Calculated properties

At the HSE06 level, a (110)-oriented surface of tetragonal Be2SeTe (I-42d, No. 122) (film thickness 9.5 Å) shows a computed min. direct gap of 3.154 eV.
At the HISS+SOC level, baryte-type cesium permanganate shows a computed min. direct gap of 4.261 eV.
At the r2SCAN level, a (010)-oriented surface of monoclinic AgSbTe2 (silver antimony telluride) (C2/m, No. 12) (film thickness 4.3 Å) shows a computed min. direct gap of 0.995 eV.
According to HISS, a sheet of SnBiSbTe4 (P2/m) (2 layers) has a computed min. direct gap of 0.909 eV and a hole effective mass mh* harmonically averaged over directions of 0.369 m₀.
According to HISS, a thin film exposing the (11-20) face of K2CuCoH6 (thickness: approx. 11 Å, indexing: ordered cell, substitution: F for outermost H) has a computed min. direct gap of 2.759 eV.
According to HSE06+D3(BJ), hexagonal Ga2TeS (P63mc, No. 186) has a computed min. direct gap of 1.466 eV.
According to optB88-vdW, ferruccite (NaBF4) (Cmcm) has a computed min. direct gap of 8.279 eV.
According to HSE06, a (10-11)-oriented surface of rhombohedral In2Te3 (indium(III) telluride) (R-3c, No. 167) (film thickness 12.2 Å) has a computed min. direct gap of 1.059 eV. Experimentally, bulk In2Te3 (F-43m) has a smallest direct gap of 1.14 eV (298 K).
According to r2SCAN+rVV10, monoclinic Sn2S3 (tin sesquisulfide) (P21/m, No. 11) has a computed min. direct gap of 0.836 eV.
At the PBEsol level, a (11-20)-oriented surface of trigonal InGa3P3Sb (P3m1, No. 156) (film thickness 8.1 Å) shows a computed min. direct gap of 1.375 eV.
According to HLE17, a (010)-oriented surface of monoclinic BiAlTe3 (P21/m, No. 11) (film thickness 12.4 Å) has a computed min. direct gap of 1.407 eV.
At the PBEsol level, monoclinic GaAl2PSb2 (Cm, No. 8) shows a computed min. direct gap of 0.843 eV.
According to N12-SX, orthorhombic MgHg4SeTe4 (Imm2, No. 44) has a computed min. direct gap of 0.250 eV.
According to HSE06, monoclinic Ge4SSe2Te (Pm, No. 6) has a computed min. direct gap of 1.317 eV.
According to SCAN+rVV10, an ultrathin sheet of trigonal Sb2Te3 (antimony(III) telluride) (P-3m1, No. 164) (2 ML) has a computed min. direct gap of 0.572 eV.
At the HISS+SOC level, a (010)-oriented surface of orthorhombic In4AlP2Sb3 (Imm2, No. 44) (film thickness 4.4 Å) shows a computed min. direct gap of 1.269 eV.
At the LDA level, the (100) surface of TlSe-type InGaTe2 (I4/mcm) (8.3 Å film) shows a computed min. direct gap of 0.540 eV.
At the HISS+SOC level, the (100) surface of Ba4Bi2S (C2/m) (12.3 Å film) shows a computed min. direct gap of 0.367 eV.
At the HSE12s level, an ultrathin sheet of monoclinic Sb2SeTe2 (P21/m, No. 11) (3 ML) shows a computed min. direct gap of 0.691 eV. Measurements on bulk Sb2SeTe2 (alloy, R-3m) find a band gap of 0.42 eV (98 K, FTIR).
According to r2SCAN, a (001)-oriented surface of monoclinic sodium antimony disulfide (film thickness 5.7 Å) has a computed min. direct gap of 1.438 eV. Experimentally, NaSbS2 (alloy, Fm-3m) has a smallest direct gap of 2.0 eV (film, optical absorption).
At the HISS level, a (11-20)-oriented surface of rhombohedral SnGe4S2Se3 (R3m, No. 160) (film thickness 3.9 Å) shows a computed min. direct gap of 1.836 eV.
At the PBEsol level, a (11-20)-oriented surface of hexagonal Ca2Cu2PAs (P-6m2, No. 187) (film thickness 8.1 Å) shows a computed min. direct gap of 0.707 eV.
At the HSE06 level, a (100)-oriented surface of orthorhombic HgS (mercury sulfide) (Pmn21, No. 31) (film thickness 9.6 Å) shows a computed min. direct gap of 1.012 eV. Experimentally, bulk HgS (red HgS, P3121) has a band gap of 2.1 eV.
At the r2SCAN level, a thin film exposing the (100) face of BeTl2SiTe4 (thickness: approx. 8 Å, indexing: ordered cell, substitution: S for outermost Te) shows a computed min. direct gap of 1.127 eV.
At the HSE12 level, orthorhombic BaTeI (Immm, No. 71) shows a computed min. direct gap of 2.251 eV.
According to HSE06+D3, an ultrathin sheet of monoclinic In8TeS2Se5 (Pm, No. 6) (2 ML) has a computed min. direct gap of 1.882 eV.
At the r2SCAN+D3(BJ) level, a (100)-oriented surface of monoclinic In2AlAs3 (C2, No. 5) (film thickness 12.6 Å) shows a computed min. direct gap of 1.310 eV.
According to HSE06, a (010)-oriented surface of monoclinic Pb6S2SeTe3 (C2/m, No. 12) (film thickness 19.7 Å) has a computed min. direct gap of 0.896 eV.
At the GW (G0W0 from PBEsol) level, the (010) surface of Ca2MgS3 (Immm) (13.8 Å film) shows a computed min. direct gap of 4.689 eV.
At the HSE06 level, the (010) surface of InAl2N3 (Imm2) (14.6 Å film) shows a computed min. direct gap of 2.779 eV.
According to HSE06, a (001)-oriented surface of orthorhombic Ca3InN3 (Cmcm, No. 63) (film thickness 12.5 Å) has a computed min. direct gap of 1.097 eV.
At the GW (G0W0 from r2SCAN) level, a (11-20)-oriented surface of hexagonal KBaBi (P63/mmc, No. 194) (film thickness 12.1 Å) shows a computed min. direct gap of 0.620 eV.